DFT results

Within r²SCAN, BiNbO4 [C2/c] is found to have a volume of 13.2 Å³/atom. As measured, BiNbO4 (P-1) has a volume of 13.55 Å³/atom (diffraction). rhombohedral WBSe3 [R3m] was studied in HSEsol, where its volume equals 19.0 Å³/atom. BaLa6Al2ThN6 [Amm2] was studied in r²SCAN, where its volume equals 21.1 Å³/atom. cubic PdSrSe [F-43m] was studied in r²SCAN, where its volume equals 24.4 Å³/atom.